Computed values

## Cr₃Fe₅ (Cmmm, no. 65), biaxially strained by +2% in the (001) plane
r2SCAN results
remark: doubtful
net spin moment: 1.0 μ_B/atom

## CoPt2Cu (P4/mmm)
r2SCAN results
net spin moment: 0.7 μ_B/atom

## CsNaVF₂Br₄ (I4̄m2, no. 119)
r2SCAN results
net spin moment: 0.1 μ_B/atom

## cubic Laves phase ScCo₂
PBEsol+SOC results
net spin moment: 0.4 μ_B/atom

## CdCoAl₄O₈ (F4̄3m, no. 216), in the unit cell of CoCuAl₄O₈
HSE06 results
net spin moment: 0.2 μ_B/atom

## wurtzite MnTe
HSE06 results
remark: not the ground state
net spin moment: 2.5 μ_B/atom

## Ta₂MoPd₉ (P4/mmm, no. 123), biaxially strained by +1.2% in the (001) plane
r2SCAN results
net spin moment: 0.3 μ_B/atom

## Fe₄Pt₄Ni (I4/mmm, no. 139), 4 GPa
HSE12 results
net spin moment: 1.8 μ_B/atom

## kagome FeGe, uniaxial strain ∥ [112̄0]: +0.8%
r2SCAN results
net spin moment: 1.1 μ_B/atom
observed: unstrained FeGe (cubic B20, P213): saturation moment per atom 0.5 μB

## ZrV₂S₄ (Cm, no. 8), in the unit cell of ZrV₂Se₄
r2SCAN results
net spin moment: 0.0 μ_B/atom

## LiMnN (Pmn21), on the lattice of LiFeN
HSE06 results
net spin moment: 0.3 μ_B/atom

## rosiaite-type MnSb₂O₆
WC results
net spin moment: 0.6 μ_B/atom
observed: saturation moment per atom 0.5444 μB (powder, in a saturating field, 2.4 K, pulsed-field magnetisation up to 25 T)